Computed values

- TiNiAuAl [F-43m]: r2SCAN meta-GGA E_f -0.48 eV/atom
- YIr4Ga6 [P-6m2]: r2SCAN meta-GGA E_f -0.61 eV/atom
- RbLaMgSe3 [Cmcm]: r2SCAN+rVV10 E_f -1.83 eV/atom
- Sr2NiMoO6 [P2_1/c]: r2SCAN+U E_f -2.50 eV/atom; vs experiment: Sr2NiMoO6 (I4/m): formation enthalpy -2418 kJ/mol (powder, 298.15 K, drop solution calorimetry)
- Rb2PtI6 [Fm-3m]: r2SCAN+rVV10 E_f -0.91 eV/atom
- Sc2ZrCu9 [R-3m]: r2SCAN meta-GGA E_f -0.16 eV/atom
- Cs2PdPu3O12 [R-3]: r2SCAN+U E_f -2.20 eV/atom
- Pd3PtGe [C2/m]: r2SCAN meta-GGA E_f -0.27 eV/atom